AlCsH4 (#119), at the lattice parameters of RbAlH4 by PBE -> theoretical smallest valence-to-conduction band gap at the same k-point 4.319 eV
ZnSe2O5 (#15) by PBEsol (remark: doubtful) -> m_h* (harmonic average over directions) 1.820 mₑ
AgCrZrSe4 (P2/m) by PBEsol -> magnetization M 0.43 μ_B/atom
hexagonal GeSb2Te4 (#166) by rev-vdW-DF2 -> heat of formation -0.12 eV atom⁻¹; vs expt.: formation enthalpy = -79.14 kJ/mol (layered tetradymite-like, 298 K, silver-saturated, extrapolated from 455-505 K, EMF of galvanic cells)
In2Na (#139) by MACE-MPA-0 (machine-learned potential) -> bulk modulus K 23 GPa
Hf2Y2O5Se2 (#139), at a pressure of 4 GPa by optB88-vdW -> theoretical band gap 2.05 eV
Nb2VW3 (Cmmm) by PBEsol -> D_calc 13.86 g/cm3, nearest-neighbor distance averaged over all atoms 2.673 Å, length of lattice vector a 3.157 Å, unit cell dimension b 4.493 Å, c lattice constant 13.32 Å, average nearest-neighbor distance at the 8-coordinate Nb site 2.766 Å
SiIn (I-4m2), at 1.5 GPa by revTPSS -> density of electronic states g(E) within roughly 0.2 eV on either side of the Fermi level 0.457 states/eV per atom, mean Fermi velocity ⟨v_F⟩ 10.61 10⁵ m/s
HfNi2Sb (P63/mmc) by SevenNet-0 (machine-learned potential) -> heat of formation -0.54 eV atom⁻¹
SnSiO4 (P21/c), +2% uniaxial strain along [100], other dimensions held by PBEsol -> CBM effective mass 0.27 mₑ
In4PAsSb2 (#156), -2.25% biaxial strain parallel to (0001) by MACE-MPA-0+D3(BJ) (machine-learned potential) -> energy difference ΔE with respect to the unstrained lattice 9.651 meV atom⁻¹, mean in-plane normal stress in the tension-positive convention -2.268 GPa
CuInH2O2 (#115), at a pressure of 4 GPa by PBE+D3(BJ) (remark: doubtful) -> density of electronic states g(E) within roughly 0.2 eV on either side of the Fermi level 0.090 states/eV per atom
Al2InN3 (#8) by SevenNet-l3i5 (machine-learned potential) -> atomic volume 12.3 Å3/atom
PtIr7 (#65), -1.2% biaxial strain parallel to (010) by PET-OMAD-S (machine-learned potential) -> energy difference ΔE with respect to the unstrained lattice 9.210 meV atom⁻¹, mean in-plane normal stress in the tension-positive convention -8.943 GPa
RuCo5 (Amm2), -1.5% biaxial strain in the (100) plane by PBEsol -> magnetization M 1.09 μ_B/atom
AlVHf3Si3 (#6), under uniaxial strain of +3.6% in the [010] direction by PET-OMat-S (machine-learned potential) -> atomic volume 16.9 Å3/atom
Sr3AlNbO7 (I4mm), +0.5% biaxial strain in the (001) plane by PBE (remark: doubtful: it includes the strain energy of another functional's geometry) -> energy difference ΔE with respect to the unstrained lattice -1.624 meV atom⁻¹
CuCa2O2Cl2 (#139) by PBEsol -> density of electronic states g(E) within roughly 0.2 eV on either side of the Fermi level 0.124 states/eV per atom
TaBiF8 (#65) by HSE06@PBE -> theoretical band gap 5.01 eV
In (Cmme), at 1 GPa by MS2 -> theoretical band gap 0.00 eV; vs expt.: In (I4/mmm) at ambient pressure: band gap = 0 eV (a metal, no gap)
CdAgN (#194) by PET-OMat-S (machine-learned potential) -> elastic tensor component C11 -271.5 GPa, elastic tensor component C12 534.7 GPa, elastic tensor component C13 54.25 GPa, elastic tensor component C33 57.53 GPa, elastic tensor component C44 5.15 GPa
rock-salt ZrN (Fm-3m) by PBEsol -> heat of formation -1.97 eV atom⁻¹; vs expt.: formation enthalpy = -88 kcal/mol, or -1.91 eV/atom (rock-salt, 298 K)
SnNaSc (#216) by PBEsol (remark: without LO-TO splitting) -> highest phonon wavenumber at q = 0 (without LO–TO splitting) 259 cm^-1
AgW3 (#10), +0.5% biaxial strain parallel to (001) by EAM (force field) -> energy difference ΔE with respect to the unstrained lattice 1.132 meV atom⁻¹, mean in-plane normal stress in the tension-positive convention 2.174 GPa
Ni2GeSi (#31), under uniaxial strain of +2% in the [010] direction by PET-OMat-S (machine-learned potential) -> atomic volume 12.9 Å3/atom
GeSb2Se2Te2, nanosheet, in-plane strain: +0.75%, biaxial by PBE -> CBM effective mass 0.13 mₑ
chalcopyrite ZnGeAs2, under uniaxial strain of -3% in the [001] direction by PBE+D3(BJ) -> atomic volume 22.4 Å3/atom; vs expt.: unstrained ZnGeAs2 (I-42d): volume = 22.40 Å³/atom (diffraction)
TaW3Ge2Si6 (Cm) by PBE -> density of electronic states g(E) within roughly 0.4 eV on either side of the Fermi level 0.243 states/eV per atom
MoWS2Se2 (#6), -3% biaxial strain parallel to (001) by LDA -> m_h* (harmonic average over directions) 0.974 mₑ
h-BN, under uniaxial strain of +2% in the [1-100] direction by rev-vdW-DF2 -> CBM effective mass 0.52 mₑ
CdCl2-type MnCl2 by vdW-DF-C09 (remark: not the ground state) -> magnetization M 1.67 μ_B/atom
CoRu7 (#229) by GFN1-xTB (tight binding) (remark: without LO-TO splitting) -> highest phonon wavenumber at q = 0 (without LO–TO splitting) 142 cm^-1